Calculated properties

CdHgTe2 [R3m]
functional: Stillinger-Weber (force field)
average volume per atom: 33.8 A^3/atom

rock-salt CaS [Fm-3m]
functional: PET-OMat-S (machine-learned potential)
average volume per atom: 23.4 A^3/atom
expt.: volume = 23.03 Å³/atom (diffraction)